Calculated properties

ordered GeS$_{0.5}$Se$_{0.5}$ in Pmn2$_1$, under biaxial strain of -1.5% in the (010) plane; PBE0@PBE; calculated minimum direct band gap 2.125 eV; vs lab value: unstrained GeS0.5Se0.5 (alloy, Pnma): smallest direct gap 1.38 eV (polarised absorption and photoreflectance)
cubic AlLaO$_3$ in Pm-3m, under biaxial strain of -1.5% in the (001) plane; r²SCAN+D4; calculated minimum direct band gap 3.946 eV; vs lab value: unstrained AlLaO3 (perovskite, R-3c): band gap 5.6 eV
fluorite TiO$_2$ in Fm-3m; GW (G0W0 from PBE); calculated minimum direct band gap 3.019 eV; vs lab value: TiO2 (anatase, I41/amd): smallest direct gap 3.5 eV
BaCd2P2 in P-3m1; revTPSS; calculated minimum direct band gap 0.808 eV; vs lab value: band gap 1.46 eV (powder, photoluminescence)